At the r2SCAN level, PuCe<sub>2</sub>O<sub>6</sub> [P-3m1] shows a volume of 13.3 Å³/atom.

According to r2SCAN, NaMgPtH6 [F-43m] has a volume of 8.8 Å³/atom.

According to r2SCAN, K2CuPd3O6 [R-3m] has a volume of 16.0 Å³/atom.

At the rev-vdW-DF2 level, GeH2Br2 [C2/c] shows a volume of 23.5 Å³/atom.

At the r²SCAN+U level, VTiO<sub>4</sub> [Pc] shows a volume of 9.1 Å³/atom.

According to r2SCAN, PdFeLiF<sub>6</sub> [R3] has a volume of 12.3 Å³/atom.

At the r2SCAN level, Hf<sub>3</sub>MnCN<sub>3</sub> [Pm-3m] shows a volume of 11.6 Å³/atom.

According to r2SCAN, Sr2InF7 [Aem2] has a volume of 13.7 Å³/atom. Experimentally, Sr2InF7 (P21/c) has a volume of 13.81 Å³/atom (diffraction).

At the r²SCAN+rVV10 level, Na2GeP2Se6 [C2/m] shows a volume of 25.8 Å³/atom.

According to r2SCAN, AgTl<sub>2</sub>SbSe<sub>4</sub> [I-42m] has a volume of 28.7 Å³/atom.

At the HSE06+D3 level, LuBrF<sub>2</sub> [Cmcm] shows a volume of 20.5 Å³/atom.

At the PBE level, RhYP [Pnma] shows a volume of 17.3 Å³/atom.

At the PBE level, LaTa4B4 [Immm] shows a volume of 13.8 Å³/atom.

According to r²SCAN+rVV10, CuLu<sub>2</sub>Se<sub>3</sub>Br [P3m1] has a volume of 24.7 Å³/atom.

At the r2SCAN level, Mg<sub>2</sub>LiGe [Fm-3m] shows a volume of 18.6 Å³/atom.

At the r²SCAN+rVV10 level, SbBO3 [P212121] shows a volume of 12.9 Å³/atom.

At the PBE level, Cu<sub>2</sub>YSi<sub>2</sub> [I4/mmm] shows a volume of 15.8 Å³/atom.

According to r²SCAN+rVV10, V3Ni4Sb4 [P-43m] has a volume of 17.8 Å³/atom.

According to r2SCAN, DyLiSe<sub>2</sub> [R-3m] has a volume of 23.1 Å³/atom.

At the r2SCAN level, BaZrF6 [Cmme] shows a volume of 15.0 Å³/atom. Experiment gives it a volume of 15.02 Å³/atom (293 K, diffraction).

According to r2SCAN, Al<sub>2</sub>Cs<sub>5</sub>F<sub>11</sub> [P4/mmm] has a volume of 18.2 Å³/atom.

At the PBE level, AuIrHf [F-43m] shows a volume of 20.9 Å³/atom.

According to HSEsol, magnesium polonide [F-43m] has a volume of 36.1 Å³/atom.

At the HSE06 level, TaBi<sub>2</sub>O<sub>5</sub>F [Cm] shows a volume of 13.9 Å³/atom.